[PET-OMAD-S (machine-learned potential)] K₂Zn₂STe₂ (C2/m): V/N = 29.0 Å^3/atom
[PET-MAD-S 1.6 (machine-learned potential)] BiAlF₆ (R3̄) (remark: doubtful: it relaxed to a cell whose proportions differ from the given one's by over 8%): V/N = 13.7 Å^3/atom
[HSEsol] rutile-type ZrO2 (P42/mnm), at 4 GPa: computed band gap Eg = 5.28 eV; vs experimental value: ZrO2 (phase not stated) at ambient pressure: band gap 5.8 eV
[DFT (r2SCAN)] silver aluminum telluride (P3m1): formation energy = -0.30 eV per atom
[r2SCAN+D3(BJ)-ATM] Mg2Ti3Ag (P4/mmm) (remark: doubtful): V/N = 18.4 Å^3/atom
[DFT (r2SCAN)] Rb₃NbO₄ (Imm2): wavenumber of the lowest-lying optical phonon at the Brillouin zone centre (negative if imaginary) = -79.36 cm^-1, ε∞ (isotropic average) = 2.572, static refractive index n(0) averaged over directions = 1.604
[DFT (r2SCAN)] wolframite-type nickel molybdate, -2.4% axial strain in the [100] direction (remark: not the ground state): largest local spin magnetic moment μ_spin = 1.642 μB, energy relative to the unstrained structure = 3.107 meV atom⁻¹, uniaxial stress (+ tensile, − compressive) = -3.929 GPa; vs experimental value: unstrained NiMoO4 (C2/m): ordered moment 1.62 μB (for Ni, 1.5 K, neutron powder diffraction)
[hybrid DFT (HSE06)] Cd₆SeS₃Te₂ (C2), [100]–[010] shear strain: +1.2% (remark: without LO-TO splitting): highest phonon wavenumber at q = 0 (without LO–TO splitting) = 265 cm^-1